{"compound": "hexagonal TaW2", "space_group": "P63/mmc", "method": "EAM (force field)", "elastic modulus C44 [GPa]": 84.90, "Poisson's ratio (Voigt–Reuss–Hill average)": 0.321, "polycrystalline P-wave velocity [km s⁻¹]": 4.612, "transverse acoustic velocity v_T in polycrystalline form [km s⁻¹]": 2.369, "Debye temperature from elastic constants [K]": 302.7}
{"compound": "tetragonal CsCuF3", "space_group": "I4/mcm", "method": "PET-MAD-S 1.6 (machine-learned potential)", "elastic modulus C44 [GPa]": 28.82, "Poisson's ratio (Voigt–Reuss–Hill average)": 0.276, "polycrystalline P-wave velocity [km s⁻¹]": 3.609, "transverse acoustic velocity v_T in polycrystalline form [km s⁻¹]": 2.008, "Debye temperature from elastic constants [K]": 262.7}
{"compound": "trigonal ordered Rb0.5K2.5As", "space_group": "P3m1", "method": "PET-OMAD-S (machine-learned potential)", "elastic modulus C44 [GPa]": 5.00, "Poisson's ratio (Voigt–Reuss–Hill average)": 0.292, "polycrystalline P-wave velocity [km s⁻¹]": 2.948, "transverse acoustic velocity v_T in polycrystalline form [km s⁻¹]": 1.598, "Debye temperature from elastic constants [K]": 158.9}
{"compound": "tetragonal NaAlI4", "space_group": "I-4", "method": "PET-OMAD-S (machine-learned potential)", "remark": "doubtful: it relaxed to a cell whose proportions differ from the given one's by over 8%", "elastic modulus C44 [GPa]": 5.58, "Poisson's ratio (Voigt–Reuss–Hill average)": 0.149, "polycrystalline P-wave velocity [km s⁻¹]": 1.596, "transverse acoustic velocity v_T in polycrystalline form [km s⁻¹]": 1.025, "Debye temperature from elastic constants [K]": 94.03}
{"compound": "hexagonal Mg4IrRhGe2", "space_group": "P-6m2", "method": "PET-OMat-S (machine-learned potential)", "elastic modulus C44 [GPa]": 53.55, "Poisson's ratio (Voigt–Reuss–Hill average)": 0.262, "polycrystalline P-wave velocity [km s⁻¹]": 5.093, "transverse acoustic velocity v_T in polycrystalline form [km s⁻¹]": 2.894, "Debye temperature from elastic constants [K]": 367.9}
{"compound": "hexagonal La2Cu3Al", "space_group": "P63/mmc", "method": "PET-OMat-S (machine-learned potential)", "elastic modulus C44 [GPa]": 31.27, "Poisson's ratio (Voigt–Reuss–Hill average)": 0.290, "polycrystalline P-wave velocity [km s⁻¹]": 3.766, "transverse acoustic velocity v_T in polycrystalline form [km s⁻¹]": 2.049, "Debye temperature from elastic constants [K]": 252.1}
{"compound": "tetragonal Au2CdO4", "space_group": "I41/a", "method": "MACE-MPA-0 (machine-learned potential)", "elastic modulus C44 [GPa]": 39.66, "highest Γ-point phonon frequency of the simulation cell [cm⁻¹]": 568.0, "Poisson's ratio (Voigt–Reuss–Hill average)": 0.334, "polycrystalline P-wave velocity [km s⁻¹]": 3.899, "transverse acoustic velocity v_T in polycrystalline form [km s⁻¹]": 1.946, "Debye temperature from elastic constants [K]": 273.4}
{"compound": "TiNiGe half-Heusler", "method": "GGA-PBEsol", "elastic modulus C44 [GPa]": 100.5, "Poisson's ratio (Voigt–Reuss–Hill average)": 0.262, "polycrystalline P-wave velocity [km s⁻¹]": 6.443, "transverse acoustic velocity v_T in polycrystalline form [km s⁻¹]": 3.660, "Debye temperature from elastic constants [K]": 495.9}
{"compound": "tetragonal TiNi2Al5", "space_group": "I4/mmm", "method": "MEAM (force field)", "remark": "doubtful: it relaxed to a cell whose proportions differ from the given one's by over 8%", "elastic modulus C44 [GPa]": 80.75, "Poisson's ratio (Voigt–Reuss–Hill average)": 0.295, "polycrystalline P-wave velocity [km s⁻¹]": 7.145, "transverse acoustic velocity v_T in polycrystalline form [km s⁻¹]": 3.853, "Debye temperature from elastic constants [K]": 528.9}
{"compound": "cubic TiPdNiAl", "space_group": "F-43m", "method": "GGA-PBEsol", "elastic modulus C44 [GPa]": 78.03, "Poisson's ratio (Voigt–Reuss–Hill average)": 0.381, "polycrystalline P-wave velocity [km s⁻¹]": 5.700, "transverse acoustic velocity v_T in polycrystalline form [km s⁻¹]": 2.500, "Debye temperature from elastic constants [K]": 351.8}
{"compound": "BaBePH", "space_group": "P3m1", "method": "GGA-PBEsol", "elastic modulus C44 [GPa]": 55.38, "Poisson's ratio (Voigt–Reuss–Hill average)": 0.200, "polycrystalline P-wave velocity [km s⁻¹]": 5.381, "transverse acoustic velocity v_T in polycrystalline form [km s⁻¹]": 3.296, "Debye temperature from elastic constants [K]": 422.7}
{"compound": "tetragonal Sc2SnO2", "space_group": "I4/mmm", "method": "MACE-MPA-0 (machine-learned potential)", "elastic modulus C44 [GPa]": 12.47, "Poisson's ratio (Voigt–Reuss–Hill average)": 0.291}
{"compound": "trigonal CsGaBiH", "space_group": "P3m1", "method": "SevenNet-l3i5 (machine-learned potential)", "elastic modulus C44 [GPa]": 6.02, "Poisson's ratio (Voigt–Reuss–Hill average)": 0.209, "polycrystalline P-wave velocity [km s⁻¹]": 1.895, "transverse acoustic velocity v_T in polycrystalline form [km s⁻¹]": 1.149, "Debye temperature from elastic constants [K]": 118.2}
{"compound": "tetragonal Ti2Co2Pd", "space_group": "P4/mbm", "method": "EAM (force field)", "elastic modulus C44 [GPa]": 72.85, "Poisson's ratio (Voigt–Reuss–Hill average)": 0.378, "polycrystalline P-wave velocity [km s⁻¹]": 5.044, "transverse acoustic velocity v_T in polycrystalline form [km s⁻¹]": 2.235, "Debye temperature from elastic constants [K]": 305.2}
{"compound": "tetragonal PtNi12Sb3", "space_group": "P4/mmm", "method": "MACE-MPA-0 (machine-learned potential)", "elastic modulus C44 [GPa]": 83.30, "Poisson's ratio (Voigt–Reuss–Hill average)": 0.321}
{"compound": "rhombohedral InAl4AsSb4", "space_group": "R3m", "method": "SevenNet-l3i5 (machine-learned potential)", "elastic modulus C44 [GPa]": 15.04, "Poisson's ratio (Voigt–Reuss–Hill average)": 0.339, "Vickers hardness H_V from an empirical formula [GPa]": 2.554, "polycrystalline P-wave velocity [km s⁻¹]": 4.004, "transverse acoustic velocity v_T in polycrystalline form [km s⁻¹]": 1.977, "Debye temperature from elastic constants [K]": 212.4}
{"compound": "hexagonal Hf4CrN3", "space_group": "P63/mmc", "method": "MACE-MPA-0 (machine-learned potential)", "elastic modulus C44 [GPa]": 98.72, "Poisson's ratio (Voigt–Reuss–Hill average)": 0.279}
{"compound": "trigonal BaLaAl2Ge2", "space_group": "P-3m1", "method": "PET-OMAD-S (machine-learned potential)", "elastic modulus C44 [GPa]": 41.98, "Poisson's ratio (Voigt–Reuss–Hill average)": 0.258, "polycrystalline P-wave velocity [km s⁻¹]": 4.262, "transverse acoustic velocity v_T in polycrystalline form [km s⁻¹]": 2.433, "Debye temperature from elastic constants [K]": 274.4}
{"compound": "tetragonal PbTiO3", "space_group": "P4mm", "method": "PET-MAD-S 1.6+D3(BJ) (machine-learned potential)", "elastic modulus C44 [GPa]": 56.55, "Poisson's ratio (Voigt–Reuss–Hill average)": 0.251, "polycrystalline P-wave velocity [km s⁻¹]": 4.299, "transverse acoustic velocity v_T in polycrystalline form [km s⁻¹]": 2.478, "Debye temperature from elastic constants [K]": 352.3, "experiment": "C44 65.1 GPa (Brillouin scattering), Poisson's ratio 0.2 (perovskite, ceramic, approximate), Debye temperature 337 K (polycrystal, calorimetric, specific heat)"}
{"compound": "tetragonal Sc3AuIn2", "space_group": "P4/mmm", "method": "PET-MAD-S 1.6 (machine-learned potential)", "elastic modulus C44 [GPa]": 46.25, "Poisson's ratio (Voigt–Reuss–Hill average)": 0.300, "polycrystalline P-wave velocity [km s⁻¹]": 3.888, "transverse acoustic velocity v_T in polycrystalline form [km s⁻¹]": 2.079, "Debye temperature from elastic constants [K]": 248.9}
{"compound": "Li3PS4", "space_group": "I-42m", "method": "MACE-MPA-0 (machine-learned potential)", "elastic modulus C44 [GPa]": 19.89, "Poisson's ratio (Voigt–Reuss–Hill average)": 0.302, "polycrystalline P-wave velocity [km s⁻¹]": 5.114, "transverse acoustic velocity v_T in polycrystalline form [km s⁻¹]": 2.724, "Debye temperature from elastic constants [K]": 335.3}